Relaxed structures from a DFT study of Mn on Ge's site in GeTe (R3m)

They can include metastable forms and reference structures, such as a clean host or a free molecule. Learned potentials proposed many of the starting structures, and made any amorphous part.

A periodic cell (Ge24MnTe25, net moment 5 μB), relaxed in HSE06:
50
Lattice="0 0 -10.8076 10.4285 6.0209 -3.6025 0 -12.0418 -3.6025" pbc="T T T"
Ge 8.312 -4.861 -14.47
Ge 10.397 -1.201 -14.463
Te 0.041 -9.623 -13.007
Te 2.111 -6.024 -12.96
Te 6.263 -6.019 -12.952
Te 4.194 -2.4 -12.953
Te 8.355 -2.415 -12.965
Te 6.278 1.212 -12.962
Te 8.398 4.843 -13.006
Ge 6.219 -3.61 -10.854
Ge 10.413 -3.624 -10.867
Ge 8.33 -0.012 -10.859
Ge 10.376 3.601 -10.868
Ge 4.152 -7.265 -10.845
Ge 2.083 -3.606 -10.836
Ge 4.172 -0.024 -10.848
Ge 6.242 3.597 -10.849
Te 2.115 -1.179 -9.407
Te 6.274 -1.186 -9.356
Te 2.097 -8.43 -9.337
Te 0.023 -4.808 -9.348
Te 4.189 -4.811 -9.346
Te 8.385 -4.824 -9.347
Te 4.191 2.419 -9.341
Te 8.352 2.408 -9.347
Ge 4.163 -2.446 -7.261
Ge 10.418 1.165 -7.251
Ge 8.336 4.809 -7.269
Ge 2.072 -6.023 -7.246
Ge 6.246 -6.04 -7.226
Ge 8.353 -2.424 -7.234
Ge 2.067 1.192 -7.24
Ge 6.218 1.204 -7.242
Te 4.192 -7.218 -5.757
Te 2.088 -3.6 -5.762
Te 0.019 -7.214 -5.748
Te 6.279 -3.601 -5.745
Te 0.005 -0.003 -5.75
Te 4.178 0.004 -5.739
Te 8.365 0.004 -5.744
Te 6.264 3.616 -5.73
Ge 4.154 -4.826 -3.655
Ge 2.071 -1.217 -3.663
Ge 4.201 2.419 -3.689
Ge 2.067 -8.424 -3.644
Ge 6.25 -1.219 -3.646
Ge 8.322 2.401 -3.626
Te 0.017 -2.371 -2.141
Te 2.039 1.173 -2.14
Mn 0.03 0.017 -0.17

A periodic cell (Ge24MnTe25, charge -1, net moment 4 μB), relaxed in HSE06:
50
Lattice="0 0 -10.8076 10.4285 6.0209 -3.6025 0 -12.0418 -3.6025" pbc="T T T"
Ge 8.355 -4.838 -14.507
Ge 10.415 -1.207 -14.463
Te 0.033 -9.613 -12.957
Te 2.11 -6.019 -12.965
Te 6.27 -6.023 -12.963
Te 4.186 -2.399 -12.957
Te 8.356 -2.419 -12.974
Te 8.375 4.831 -13.025
Te 6.251 1.209 -12.942
Ge 4.191 -7.259 -10.862
Ge 4.185 -0.019 -10.872
Ge 8.336 0.004 -10.864
Ge 10.416 3.626 -10.904
Ge 2.085 -3.588 -10.834
Ge 6.246 -3.624 -10.844
Ge 6.222 3.587 -10.841
Te 4.187 -4.818 -9.351
Te 8.359 -4.843 -9.357
Te 2.121 -1.189 -9.358
Te 6.278 -1.19 -9.361
Te 8.351 2.416 -9.358
Te 2.099 -8.439 -9.349
Te 0.02 -4.805 -9.35
Te 4.159 2.4 -9.33
Te 10.394 5.996 -9.306
Ge 0.009 -9.659 -7.251
Ge 4.167 -2.428 -7.26
Ge 2.06 1.188 -7.26
Ge 6.24 1.232 -7.256
Ge 8.359 4.824 -7.341
Ge 2.082 -6.024 -7.246
Ge 6.243 -6.046 -7.24
Ge 8.37 -2.432 -7.233
Ge 10.417 1.195 -7.24
Te 0.017 -7.219 -5.753
Te 2.084 -3.597 -5.771
Te 4.171 0.011 -5.75
Te 10.418 3.64 -5.754
Te 4.173 -7.24 -5.736
Te 6.283 -3.605 -5.747
Te 8.355 0.004 -5.749
Te 6.219 3.591 -5.657
Ge 4.264 2.457 -3.776
Ge 2.079 -8.417 -3.671
Ge 4.173 -4.829 -3.659
Ge 2.072 -1.191 -3.65
Ge 6.253 -1.21 -3.645
Ge 8.316 2.4 -3.639
Te 1.933 1.11 -2.029
Mn 0.044 0.024 -0.101

A periodic cell (Ge24MnTe25, charge -1, net moment 6 μB), relaxed in HSE06:
50
Lattice="0 0 -10.8076 10.4285 6.0209 -3.6025 0 -12.0418 -3.6025" pbc="T T T"
Ge 8.325 -4.85 -14.489
Ge 10.404 -1.222 -14.49
Te 0.037 -9.629 -12.983
Te 2.102 -5.997 -12.964
Te 6.272 -6.013 -12.968
Te 8.359 -2.415 -12.974
Te 6.267 1.214 -12.959
Te 8.35 4.817 -12.972
Te 4.207 -2.411 -12.943
Ge 4.151 -7.261 -10.86
Ge 6.245 -3.643 -10.851
Ge 8.339 -0.014 -10.868
Ge 6.262 3.612 -10.887
Ge 10.395 3.608 -10.886
Ge 2.077 -3.6 -10.838
Ge 10.423 -3.631 -10.848
Ge 4.179 -0.027 -10.831
Te 2.1 -8.429 -9.352
Te 0.02 -4.811 -9.358
Te 4.189 -4.812 -9.358
Te 2.111 -1.179 -9.382
Te 6.289 -1.208 -9.361
Te 8.359 2.412 -9.365
Te 8.422 -4.844 -9.299
Te 4.192 2.417 -9.349
Ge 2.071 -6.022 -7.25
Ge 4.147 -2.426 -7.285
Ge 2.07 1.191 -7.261
Ge 6.219 1.199 -7.256
Ge 6.245 -6.043 -7.239
Ge 8.353 -2.429 -7.236
Ge 10.4 1.203 -7.249
Ge 8.316 4.798 -7.234
Te 4.186 -7.227 -5.755
Te 2.091 -3.6 -5.769
Te 6.276 -3.603 -5.755
Te 0.014 0.005 -5.757
Te 4.181 0.008 -5.75
Te 8.359 0.007 -5.757
Te 0.018 -7.198 -5.738
Te 6.253 3.607 -5.728
Ge 4.162 -4.819 -3.663
Ge 4.161 2.398 -3.655
Ge 2.069 -8.415 -3.626
Ge 2.071 -1.205 -3.643
Ge 6.252 -1.222 -3.648
Ge 8.321 2.403 -3.638
Te 0.019 -2.33 -2.095
Te 2.037 1.172 -2.109
Mn 0.007 0.001 -0.174

A periodic cell (Ge24MnTe25, charge +3), relaxed in HSE06:
50
Lattice="0 0 -10.8076 10.4285 6.0209 -3.6025 0 -12.0418 -3.6025" pbc="T T T"
Te 8.54 -7.075 -16.751
Ge 4.137 -4.887 -14.402
Ge 8.369 -4.832 -14.437
Ge 10.414 -1.162 -14.417
Te 0.054 -9.879 -13.225
Te 6.31 1.271 -12.995
Te 2.118 -6.08 -12.932
Te 6.332 -6.024 -12.928
Te 4.234 -2.421 -12.938
Te 8.374 -2.381 -12.925
Ge 2.037 -3.63 -10.877
Ge 6.138 -3.613 -10.866
Ge 4.084 -0.036 -10.851
Ge 4.134 -7.249 -10.832
Ge 10.355 -3.607 -10.806
Ge 8.245 -0.013 -10.815
Ge 6.238 3.581 -10.821
Te 1.917 -1.113 -9.578
Te 2.103 -8.441 -9.356
Te 0.037 -4.8 -9.355
Te 4.177 -4.808 -9.352
Te 4.216 2.412 -9.373
Te 6.212 -1.179 -9.339
Te 8.377 2.452 -9.321
Te 8.477 -4.877 -9.222
Ge 4.133 -9.638 -7.255
Ge 6.267 -5.999 -7.282
Ge 8.349 -2.472 -7.271
Ge 2.07 1.176 -7.264
Ge 2.048 -6.011 -7.244
Ge 0.004 -2.379 -7.222
Ge 4.204 -2.44 -7.221
Ge 10.392 1.105 -7.244
Ge 6.24 1.171 -7.233
Ge 8.305 4.787 -7.212
Te 4.237 -7.19 -5.797
Te 6.303 -3.587 -5.767
Te 8.381 -0.012 -5.758
Te 2.002 -10.854 -5.698
Te 0 -7.146 -5.74
Te 2.12 -3.599 -5.744
Te 0.046 0.021 -5.725
Te 4.188 -0.004 -5.744
Te 6.283 3.608 -5.73
Mn 10.422 5.976 -3.901
Ge 8.348 2.444 -3.679
Ge 2.084 -8.479 -3.647
Ge 2.037 -1.204 -3.616
Ge 6.253 -1.213 -3.612
Te 0.027 -2.262 -2.002

A periodic cell (Ge24MnTe25, charge -3, net moment 4 μB), relaxed in HSE06:
50
Lattice="0 0 -10.8076 10.4285 6.0209 -3.6025 0 -12.0418 -3.6025" pbc="T T T"
Te 10.382 -3.628 -16.498
Ge 8.417 -4.746 -14.579
Te 8.368 4.828 -13.025
Te 2.02 -6.064 -12.874
Te 6.182 -6.059 -12.878
Te 8.275 -2.461 -12.878
Te 4.12 -2.449 -12.887
Te 6.216 1.17 -12.895
Te 10.376 1.162 -12.874
Ge 0.052 -7.177 -10.952
Ge 8.41 0.042 -10.952
Ge 4.229 -7.179 -10.927
Ge 2.163 -3.552 -10.912
Ge 6.292 -3.555 -10.93
Ge 4.258 -0.016 -10.939
Ge 6.219 3.587 -10.81
Te 2.015 -8.474 -9.265
Te 8.276 -4.862 -9.292
Te 4.107 -4.847 -9.275
Te 2.051 -1.243 -9.287
Te 6.186 -1.243 -9.266
Te 10.371 -1.23 -9.281
Te 4.12 2.376 -9.315
Te 8.272 2.358 -9.273
Te 10.373 5.987 -9.305
Ge 0.099 -2.389 -7.369
Ge 4.245 -2.393 -7.353
Ge 8.455 4.877 -7.36
Ge 0.053 -9.599 -7.305
Ge 2.148 -5.963 -7.311
Ge 6.296 -5.973 -7.318
Ge 8.431 -2.38 -7.308
Ge 6.327 1.223 -7.322
Ge 2.12 1.218 -7.247
Te 4.122 -7.248 -5.694
Te 2.008 -3.65 -5.671
Te 6.198 -3.64 -5.669
Te 4.101 -0.046 -5.664
Te 8.288 -0.045 -5.672
Te 6.194 3.572 -5.663
Te 10.354 3.573 -5.689
Ge 4.312 2.483 -3.803
Ge 2.125 -8.352 -3.736
Ge 0.071 -4.817 -3.731
Ge 4.243 -4.789 -3.748
Ge 2.142 -1.181 -3.704
Ge 6.343 -1.183 -3.711
Ge 8.407 2.409 -3.716
Te 1.924 1.108 -2.032
Mn 0.04 0.017 -0.142

A periodic cell (Ge24MnTe25, charge +3, net moment 4 μB), relaxed in HSE06:
50
Lattice="0 0 -10.8076 10.4285 6.0209 -3.6025 0 -12.0418 -3.6025" pbc="T T T"
Te 8.388 -7.189 -16.587
Ge 10.393 -1.187 -14.47
Ge 6.228 -8.443 -14.422
Ge 8.322 -4.846 -14.433
Te 0.013 -9.612 -12.982
Te 8.367 -2.382 -12.978
Te 6.281 1.242 -12.987
Te 4.177 -9.623 -12.946
Te 2.13 -6.037 -12.927
Te 6.292 -6.024 -12.918
Te 4.193 -2.407 -12.932
Ge 4.176 -7.277 -10.861
Ge 6.205 -3.616 -10.886
Ge 10.369 -3.633 -10.86
Ge 8.303 -0.007 -10.855
Ge 10.402 3.602 -10.862
Ge 2.082 -3.615 -10.846
Ge 4.133 -0.042 -10.823
Te 2.125 -8.435 -9.395
Te 0.034 -4.774 -9.367
Te 4.222 -4.821 -9.409
Te 8.39 -4.809 -9.351
Te 2.13 -1.212 -9.382
Te 6.275 -1.166 -9.378
Te 8.365 2.442 -9.355
Ge 4.123 -9.64 -7.279
Ge 4.187 -2.454 -7.274
Ge 2.059 1.17 -7.253
Ge 8.332 4.797 -7.255
Ge 2.048 -6.026 -7.243
Ge 6.264 -6.038 -7.239
Ge 8.336 -2.43 -7.209
Ge 10.408 1.145 -7.226
Ge 6.234 1.196 -7.244
Te 0.016 -7.193 -5.773
Te 4.204 -7.196 -5.793
Te 2.133 -3.588 -5.798
Te 4.192 0.017 -5.792
Te 8.37 0.021 -5.761
Te 6.316 -3.605 -5.748
Te 0.03 0.005 -5.747
Te 6.304 3.616 -5.747
Ge 2.04 -8.436 -3.594
Ge 4.145 -4.851 -3.603
Ge 2.028 -1.244 -3.641
Ge 6.218 -1.223 -3.617
Ge 8.328 2.429 -3.627
Te 2.024 1.168 -2.158
Te 0.036 -2.392 -2.115
Mn 0.003 -0.004 -0.165

A periodic cell (Ge24MnTe25, net moment 5 μB), relaxed in DD-RSH-CAM:
50
Lattice="0 0 -10.8076 10.4285 6.0209 -3.6025 0 -12.0418 -3.6025" pbc="T T T"
Ge 8.309 -4.862 -14.48
Ge 10.396 -1.192 -14.473
Te 0.041 -9.599 -12.977
Te 8.356 -2.416 -12.951
Te 8.379 4.833 -12.972
Te 2.112 -6.023 -12.945
Te 6.26 -6.019 -12.937
Te 4.191 -2.398 -12.942
Te 6.276 1.212 -12.947
Ge 4.153 -7.266 -10.86
Ge 2.083 -3.607 -10.851
Ge 6.21 -3.604 -10.876
Ge 10.414 -3.625 -10.883
Ge 4.174 -0.024 -10.862
Ge 8.33 -0.014 -10.875
Ge 6.237 3.594 -10.856
Ge 10.375 3.599 -10.878
Te 2.135 -1.19 -9.377
Te 2.096 -8.429 -9.322
Te 0.024 -4.804 -9.33
Te 4.19 -4.812 -9.331
Te 8.366 -4.813 -9.345
Te 6.275 -1.186 -9.341
Te 4.188 2.417 -9.324
Te 8.35 2.405 -9.332
Ge 2.072 -6.024 -7.259
Ge 4.17 -2.451 -7.27
Ge 2.068 1.192 -7.251
Ge 6.218 1.205 -7.257
Ge 10.419 1.154 -7.273
Ge 8.338 4.81 -7.288
Ge 6.241 -6.04 -7.239
Ge 8.351 -2.423 -7.248
Te 0.019 -7.218 -5.737
Te 4.191 -7.219 -5.742
Te 2.088 -3.598 -5.748
Te 6.283 -3.602 -5.727
Te 0.005 -0.003 -5.737
Te 4.179 0.002 -5.724
Te 8.363 0.006 -5.729
Te 6.27 3.619 -5.72
Ge 2.068 -8.422 -3.658
Ge 4.153 -4.826 -3.671
Ge 2.071 -1.216 -3.679
Ge 6.25 -1.218 -3.659
Ge 4.211 2.425 -3.717
Ge 8.32 2.397 -3.639
Te 0.017 -2.394 -2.139
Te 2.059 1.185 -2.141
Mn 0.029 0.016 -0.185

A periodic cell (Ge24MnTe25, charge -1, net moment 4 μB), relaxed in DD-RSH-CAM:
50
Lattice="0 0 -10.8076 10.4285 6.0209 -3.6025 0 -12.0418 -3.6025" pbc="T T T"
Ge 8.354 -4.838 -14.521
Ge 10.414 -1.2 -14.475
Te 8.355 -2.42 -12.959
Te 8.356 4.82 -12.994
Te 0.033 -9.594 -12.926
Te 2.109 -6.019 -12.947
Te 6.265 -6.025 -12.945
Te 4.183 -2.399 -12.946
Te 6.249 1.21 -12.922
Ge 4.186 -7.261 -10.878
Ge 6.238 -3.619 -10.866
Ge 4.189 -0.018 -10.889
Ge 8.334 0.001 -10.88
Ge 10.415 3.625 -10.918
Ge 2.084 -3.589 -10.849
Ge 6.215 3.583 -10.847
Te 2.092 -8.441 -9.327
Te 0.019 -4.803 -9.332
Te 4.186 -4.819 -9.337
Te 8.337 -4.836 -9.343
Te 2.137 -1.198 -9.327
Te 6.277 -1.191 -9.344
Te 4.154 2.397 -9.314
Te 8.346 2.413 -9.34
Te 10.4 5.999 -9.294
Ge 8.37 4.831 -7.359
Ge 0.006 -9.66 -7.268
Ge 2.084 -6.025 -7.259
Ge 6.241 -6.042 -7.259
Ge 4.173 -2.433 -7.27
Ge 2.066 1.191 -7.274
Ge 6.236 1.229 -7.272
Ge 10.419 1.185 -7.262
Ge 8.369 -2.432 -7.247
Te 2.083 -3.598 -5.755
Te 0.015 -7.223 -5.742
Te 4.174 -7.242 -5.716
Te 6.284 -3.607 -5.728
Te 4.166 0.006 -5.729
Te 8.354 0.004 -5.736
Te 6.236 3.601 -5.657
Te 10.413 3.617 -5.741
Ge 4.274 2.463 -3.795
Ge 2.082 -8.413 -3.688
Ge 4.17 -4.829 -3.675
Ge 2.069 -1.193 -3.666
Ge 6.254 -1.209 -3.658
Ge 8.318 2.397 -3.658
Te 1.976 1.135 -2.046
Mn 0.041 0.022 -0.124

A periodic cell (Ge24MnTe25, charge +3), relaxed in DD-RSH-CAM:
50
Lattice="0 0 -10.8076 10.4285 6.0209 -3.6025 0 -12.0418 -3.6025" pbc="T T T"
Te 8.477 -7.116 -16.636
Ge 8.335 -4.834 -14.453
Ge 10.407 -1.119 -14.434
Te 0.052 -9.876 -13.181
Te 6.297 1.256 -12.963
Te 2.114 -6.081 -12.918
Te 6.314 -6.017 -12.917
Te 4.206 -2.403 -12.912
Te 8.374 -2.354 -12.925
Ge 4.155 -7.258 -10.876
Ge 8.286 -7.246 -10.859
Ge 2.078 -3.615 -10.864
Ge 6.151 -3.624 -10.886
Ge 10.339 -3.637 -10.858
Ge 4.123 -0.043 -10.837
Ge 8.26 -0.02 -10.828
Ge 6.236 3.572 -10.823
Ge 10.417 3.626 -10.827
Te 2.018 -1.153 -9.467
Te 2.125 -8.43 -9.369
Te 0.049 -12.01 -9.314
Te 0.04 -4.776 -9.335
Te 4.194 -4.809 -9.342
Te 8.408 -4.822 -9.284
Te 6.251 -1.188 -9.317
Te 4.208 2.412 -9.314
Te 8.376 2.445 -9.285
Ge 4.133 -9.629 -7.31
Ge 2.053 -6.024 -7.255
Ge 6.267 -6.024 -7.273
Ge 4.193 -2.459 -7.292
Ge 8.341 -2.475 -7.298
Ge 10.39 1.083 -7.284
Ge 2.083 1.157 -7.293
Ge 6.239 1.187 -7.278
Te 4.232 -7.201 -5.771
Te 2.14 -3.598 -5.754
Te 6.311 -3.588 -5.758
Te 4.193 -0.007 -5.766
Te 8.395 -0.011 -5.755
Te 2.022 -10.834 -5.725
Te 0.016 -7.16 -5.715
Te 6.297 3.611 -5.728
Ge 2.085 -8.481 -3.66
Ge 8.323 2.447 -3.659
Ge 4.111 -4.866 -3.625
Ge 2.014 -1.199 -3.63
Ge 6.224 -1.219 -3.62
Te 0.021 -2.222 -1.952
Mn 0.001 -0.041 -0.294

A periodic cell (Ge24MnTe25, charge -3, net moment 4 μB), relaxed in DD-RSH-CAM:
50
Lattice="0 0 -10.8076 10.4285 6.0209 -3.6025 0 -12.0418 -3.6025" pbc="T T T"
Te 10.392 -3.606 -16.47
Ge 8.403 -4.762 -14.593
Te 8.35 4.816 -12.986
Te 2.035 -6.058 -12.859
Te 6.19 -6.051 -12.861
Te 8.29 -2.457 -12.863
Te 4.128 -2.444 -12.868
Te 6.22 1.173 -12.873
Te 10.385 1.17 -12.856
Ge 0.045 -7.171 -10.959
Ge 4.251 -0.011 -10.966
Ge 8.401 0.034 -10.976
Ge 4.217 -7.188 -10.95
Ge 2.146 -3.561 -10.94
Ge 6.281 -3.56 -10.943
Ge 6.204 3.578 -10.823
Te 8.262 -4.851 -9.275
Te 4.116 -4.844 -9.259
Te 2.076 -1.243 -9.264
Te 6.202 -1.234 -9.255
Te 10.377 -1.227 -9.268
Te 4.119 2.377 -9.287
Te 8.289 2.362 -9.259
Te 10.383 5.99 -9.28
Te 2.026 -8.465 -9.247
Ge 0.08 -2.392 -7.382
Ge 4.243 -2.403 -7.362
Ge 8.448 4.871 -7.387
Ge 0.042 -9.602 -7.324
Ge 2.139 -5.967 -7.324
Ge 6.285 -5.971 -7.339
Ge 8.42 -2.392 -7.341
Ge 2.113 1.218 -7.271
Ge 6.315 1.221 -7.343
Te 4.129 -7.247 -5.67
Te 2.018 -3.636 -5.656
Te 6.212 -3.634 -5.651
Te 8.298 -0.042 -5.657
Te 10.361 3.556 -5.67
Te 4.112 -0.039 -5.646
Te 6.213 3.586 -5.649
Ge 2.122 -8.361 -3.762
Ge 4.232 -4.789 -3.767
Ge 4.314 2.484 -3.837
Ge 0.061 -4.827 -3.743
Ge 2.138 -1.19 -3.718
Ge 6.331 -1.186 -3.727
Ge 8.399 2.396 -3.741
Te 1.958 1.126 -2.016
Mn 0.032 0.009 -0.147

A periodic cell (Ge24MnTe25, charge +3, net moment 4 μB), relaxed in DD-RSH-CAM:
50
Lattice="0 0 -10.8076 10.4285 6.0209 -3.6025 0 -12.0418 -3.6025" pbc="T T T"
Ge 8.315 -4.843 -14.467
Ge 10.393 -1.175 -14.492
Te 4.205 -2.397 -12.955
Te 8.383 -2.384 -12.968
Te 6.291 1.23 -12.969
Te 0.01 -9.6 -12.931
Te 2.13 -6.036 -12.93
Te 6.286 -6.03 -12.916
Te 8.366 4.828 -12.917
Ge 4.17 -7.255 -10.882
Ge 6.203 -3.603 -10.882
Ge 10.38 -3.63 -10.886
Ge 8.298 -0.019 -10.856
Ge 10.396 3.594 -10.865
Ge 2.065 -3.613 -10.841
Ge 4.127 -0.05 -10.825
Ge 6.216 3.586 -10.836
Te 2.127 -8.424 -9.378
Te 4.227 -4.809 -9.374
Te 8.387 -4.797 -9.351
Te 0.036 -4.771 -9.332
Te 2.124 -1.219 -9.331
Te 6.268 -1.164 -9.331
Te 4.157 2.397 -9.306
Te 8.352 2.432 -9.317
Ge 2.059 -6.037 -7.254
Ge 4.182 -2.462 -7.285
Ge 10.414 1.149 -7.275
Ge 2.054 1.179 -7.265
Ge 6.235 1.209 -7.276
Ge 8.33 4.806 -7.294
Ge 6.259 -6.04 -7.242
Ge 8.334 -2.436 -7.234
Te 0.027 -7.205 -5.752
Te 4.211 -7.21 -5.764
Te 2.129 -3.595 -5.762
Te 4.2 0.025 -5.774
Te 8.38 0.037 -5.768
Te 6.316 -3.61 -5.726
Te 0.02 0.006 -5.735
Te 6.302 3.634 -5.745
Ge 2.047 -1.238 -3.683
Ge 6.234 -1.222 -3.652
Ge 4.151 2.396 -3.711
Ge 2.025 -8.449 -3.617
Ge 4.138 -4.85 -3.649
Ge 8.331 2.414 -3.64
Te 2.038 1.176 -2.155
Te 0.042 -2.385 -2.146
Mn -0.001 -0.004 -0.164
